DFT results

orthorhombic Hf2VSi2Ge (Cmmm), cell parameters taken from Ti2VSi2Ge by GGA-PBEsol (remark: without LO-TO splitting) => ω_max(Γ) 437 cm^-1
orthorhombic BaCu4As2 (Cmmm), under 5 GPa pressure by GGA-PBEsol (remark: without LO-TO splitting) => ω_max(Γ) 272 cm^-1
atokite (Pd3Sn) by DFT-LDA (remark: without LO-TO splitting) => ω_max(Γ) 213 cm^-1
tetragonal NbTi5C3N3 (P4mm) by GGA-PBEsol (remark: without LO-TO splitting) => ω_max(Γ) 660 cm^-1
Li2TlAsI6 (R-3) by optB88-vdW (remark: without LO-TO splitting) => ω_max(Γ) 243 cm^-1
BaGeO3 (R-3), -0.5% biaxial strain in the (11-20) plane by GGA-PBEsol (remark: without LO-TO splitting) => ω_max(Γ) 670 cm^-1
rhombohedral MgAl2TiO6 (R3), uniaxially strained by -3.6% along [0001] by r²SCAN (remark: without LO-TO splitting) => ω_max(Γ) 747 cm^-1
Co2Ni3Ag (P4/mmm), -1.5% biaxial strain in the (001) plane by SevenNet-0 (machine-learned potential) (remark: without LO-TO splitting) => ω_max(Γ) 272 cm^-1
trigonal BaSrCu2Zn2 (P-3m1) by GGA-PBEsol (remark: without LO-TO splitting) => ω_max(Γ) 165 cm^-1
cubic TiCu3 (Pm-3m) by GGA-PBEsol (remark: without LO-TO splitting) => ω_max(Γ) 238 cm^-1
rhombohedral ScInSb2S6 (R3m), (0001) in-plane biaxial strain of -3% by r2SCAN+rVV10 (remark: without LO-TO splitting) => ω_max(Γ) 366 cm^-1
tetragonal PtNi4Al5 (P4/mmm) by PET-OMat-S (machine-learned potential) (remark: without LO-TO splitting) => ω_max(Γ) 352 cm^-1
rhombohedral CsRb2AsF6 (R3) by HSE (remark: without LO-TO splitting) => ω_max(Γ) 504 cm^-1
Au5Cu (P4/mmm) by MACE-MPA-0 (machine-learned potential) (remark: without LO-TO splitting) => ω_max(Γ) 179 cm^-1
CaTe (P63/mmc), +1% uniaxial strain along [1-100] by GGA-PBEsol (remark: without LO-TO splitting) => ω_max(Γ) 250 cm^-1
cubic MnNi2Al (Fm-3m) by HISS (remark: without LO-TO splitting) => ω_max(Γ) 307 cm^-1
tetragonal CaF2 (calcium fluoride) (P4_2/mnm) by GGA-PBEsol (remark: without LO-TO splitting) => ω_max(Γ) 429 cm^-1; vs measured: CaF2 (fluorite, Fm-3m): highest zone-centre phonon = 323 cm⁻¹ (single crystal, 300 K, Raman spectroscopy)
orthorhombic Cu3ScS4 (Cmmm) by HSE (remark: without LO-TO splitting) => ω_max(Γ) 331 cm^-1
cubic inverse perovskite Ca3GeO, under 2 GPa pressure by MACE-MPA-0 (machine-learned potential) (remark: without LO-TO splitting) => ω_max(Γ) 341 cm^-1
SrPtWO6 (P312) by r2SCAN+D3(BJ)-ATM (remark: without LO-TO splitting) => ω_max(Γ) 768 cm^-1
tetragonal In4NPAs2 (P-42m) by HSE (remark: without LO-TO splitting) => ω_max(Γ) 429 cm^-1
In3Al2As5 (I-4m2) by PET-OMAD-S (machine-learned potential) (remark: without LO-TO splitting) => ω_max(Γ) 351 cm^-1
Cu3TaS3Se (R3m) by GGA-PBEsol (remark: without LO-TO splitting) => ω_max(Γ) 412 cm^-1
orthorhombic GaAl2N3 (Imm2), (001) in-plane biaxial strain of +1% by r²SCAN (remark: without LO-TO splitting) => ω_max(Γ) 724 cm^-1
trigonal CsNa2ScP2O8 (P-3m1) by SevenNet-l3i5 (machine-learned potential) (remark: without LO-TO splitting) => ω_max(Γ) 1116 cm^-1
defect chalcopyrite zinc aluminum telluride by GGA-PBEsol (remark: without LO-TO splitting) => ω_max(Γ) 324 cm^-1
tetragonal Ti5Cr (P4/mmm) by GGA-PBEsol (remark: without LO-TO splitting) => ω_max(Γ) 261 cm^-1
rhombohedral B6P (boron subphosphide) (R-3m), under 10 GPa pressure by GGA-PBEsol (remark: without LO-TO splitting) => ω_max(Γ) 1118 cm^-1
zinc-blende cadmium telluride, +1.5% shear, axes [001] and [110] by HSE (remark: without LO-TO splitting) => ω_max(Γ) 137 cm^-1; vs measured: unstrained CdTe (F-43m): highest zone-centre phonon = 141 cm⁻¹ (Raman scattering)
WRu2Ni (P4/mmm), on the lattice of NbRu2Ni by r²SCAN (remark: without LO-TO splitting) => ω_max(Γ) 220 cm^-1
Na2HfSeO6 (R-3), on the lattice of Na2HfTeO6 by HISS+SOC (remark: without LO-TO splitting) => ω_max(Γ) 856 cm^-1
monoclinic BaSiP2O8 (C2/m), under uniaxial strain of -3% in the [010] direction, other dimensions fixed by r²SCAN (remark: without LO-TO splitting) => ω_max(Γ) 1236 cm^-1